DFT results

Crystal, Symmetry, System, Method, Remark, Result, lab value
cesium copper oxide (CsCu3O2), #164, temperature: 300, "Boltzmann equation in PET-MAD, on a structure that the potential relaxed and DFT didn't", -, "relative coherence contribution to the lattice thermal conductivity at 300 K (BTE, machine-learned potential) 10 %; MLIP-BTE ratio of four-phonon to total scattering for heat-conducting modes at T = 300 K 17 %; phonon mean free path at which the normalized cumulative κL reaches 0.5 (BTE with an MLFF, T = 300 K) 3.6 nm", -
Sr2HoSbO6, P21/c, -, r2SCAN meta-GGA, 4f moments left out, magnetic moment 0.00 Bohr magnetons per atom, -
CaLu2PbPo2, #164, -, DFT (PBEsol), -, intrinsic resistivity at 300 K 52.0 micro-ohm cm, -
sodium lithium lead telluride (NaLiPb2Te3), #160, -, r2SCAN meta-GGA, -, static dielectric constant 52.2, -
InGeTe, #164, "temperature: 600, doping: 20", a constant relaxation time in r²SCAN with spin-orbit coupling, -, thermopower at 600 K for electron doping of 10²⁰ cm⁻³ within the constant scattering time approximation -67 μV K⁻¹; thermopower at 600 K for hole doping of 10²⁰ cm⁻³ within the constant scattering time approximation 94 μV K⁻¹, -
ScOI, #12, -, r2SCAN meta-GGA, -, high-frequency relative permittivity 4.77, -
CuGe2P2, #1, -, r2SCAN meta-GGA, -, ΔEf -0.06 eV per atom, -
intermetallic ZrWRe2, #225, -, r2SCAN meta-GGA, -, magnetic moment 0.00 Bohr magnetons per atom, -
calcium gallium nitride (Ca3Ga2N4), #15, -, r²SCAN+rVV10, -, heavier-carrier mean m* 0.78 mₑ, -
rubidium platinum hydride (Rb2PtH4), #139, -, r2SCAN meta-GGA, -, cell volume per atom 20.9 A^3/atom, -
Cs3Sn2F7, Fmm2, -, r2SCAN meta-GGA, -, theoretical density 4.40 g/cm3; E_coh 3.92 eV per atom, -
Sr(N3)2, #166, -, HSE06 hybrid DFT, -, computed direct band gap 5.60 eV, -
potassium gold oxide (KAuO2), #63, -, r2SCAN meta-GGA, -, magnetic moment 0.00 Bohr magnetons per atom, -
Li5S2Cl, #44, -, r2SCAN meta-GGA, -, ΔEf -1.52 eV per atom, -
sodium strontium cadmium antimonide (Na2SrCdSb2), #26, -, "r²SCAN, averaged at 300 K", -, average effective mass of holes 0.49 mₑ, -
Tl3BO3, #176, -, HSE06 hybrid DFT, -, computed energy gap 2.09 eV, -
potassium barium arsenide (KBaAs), #216, -, r²SCAN+rVV10, -, computed Kane parameter Ep for the transition across the lowest direct bandgap 0.04 eV, -
KPdBr4F, #124, -, r²SCAN+rVV10, -, max. atomic moment 0.09 μB; magnetization 0.03 T; unsigned degree of spin polarisation at EF 73 %; ferromagnetic stabilization energy relative to the lowest competing magnetic order 3 meV per magnetic atom, -
uranium technetium carbide (UTc3C), #221, substrate: MgO(001), r2SCAN meta-GGA, -, epitaxial strain on MgO(001) (best simple match) 1.3 %; in-plane strain for the best match to the MgO(001) substrate without symmetry breaking 1.3 %; misfit strain for the best simple symmetry-preserving match to MgO(001) 1.3 %; minimum coincidence cell area A_min on MgO(001) for misfit up to 2% 18 Å², -
Zr2N2S, P63/mmc, -, r2SCAN meta-GGA, -, cell volume per atom 14.6 A^3/atom, volume 14.47 Å³/atom (diffraction)
BaZn2SnBi, P4/nmm, -, r2SCAN meta-GGA, -, lowest principal resistivity ρ_min at 300 K (phonon scattering only) 21.95 micro-ohm cm, -
epsilon-TiH2, #139, -, r2SCAN meta-GGA, -, theoretical density 3.89 g/cm3; decomposition energy (negative if stable) -64 meV per atom; E_coh 3.66 eV per atom; density of states at the Fermi level 0.29 per eV per atom, density 3.9 g/cm³ (tetragonal); TiH2 (phase not stated): cohesive energy 3.59 eV per atom
lithium nickel iron oxide (Li2Ni5FeO8), #65, -, r²SCAN+U, -, cell volume per atom 8.9 A^3/atom, -
scandium iridium silicide (Sc3Ir2Si3), #63, -, r2SCAN meta-GGA, -, ΔEf -1.11 eV per atom, -
zinc palladium oxide (Zn4PdO5), #131, -, r2SCAN meta-GGA, -, computed direct band gap 0.87 eV, -
rhodium telluride (RhTe2), #205, -, r2SCAN meta-GGA, -, flat-surface solar absorptance 51 %; quasi-static Q_LSPR (−ε1/ε2) at 633 nm 0.00; reflectance at 633 nm 47 %; light transmittance τv of a layer of thickness 10 nm under daylight illumination 22 %; difference in reflectivity between polarization directions at a wavelength of 633 nm 0 points; average interband ε2 from 800 to 2500 nm 16.6, -
KN3, R-3m, -, DFT (PBE), -, ΔEf -0.13 eV per atom, "KN3 (I4/mcm): formation enthalpy -1.4 kJ/mol, or -0.00363 eV/atom (298 K)"
lead lanthanum aluminum sulfide (PbLaAlS4), #4, wavelength: 1550, "crystal optics for second-harmonic generation (r²SCAN's bands, shifted to HSE06's gap)", -, walk-off angle along the optimal phase-matching direction at 1550 nm 1.1 deg; optical birefringence at 1550 nm 0.075; shortest wavelength generated by phase-matched frequency doubling 712 nm, -
In2Ge2O7, #227, -, r2SCAN meta-GGA, -, "m*_DOS,e 0.23 mₑ; electron effective mass in the lightest direction 0.23 mₑ; electron effective mass in the heaviest direction 0.23 mₑ; interband spacing to the next-higher band at the electron band edge 3.38 eV; density of states effective mass of holes mdh 13.70 mₑ; effective hole mass mh* along the direction of smallest mass 4.04 mₑ", -
NbMnSi, P-62m, -, r2SCAN meta-GGA, -, max. atomic moment 2.82 μB; magnetization 0.00 T; unsigned degree of spin polarisation at EF 0.0 %; ferromagnetic stabilization energy relative to the lowest competing magnetic order -80 meV per magnetic atom, -
CaO, P63/mmc, -, HSE06 hybrid DFT, -, computed energy gap 5.18 eV, "CaO (NaCl type, Fm-3m): band gap 7.0 eV (approximate value)"
Hg2TaS2, R-3m, -, vdW-DF-cx, -, magnetic moment 0.00 Bohr magnetons per atom, -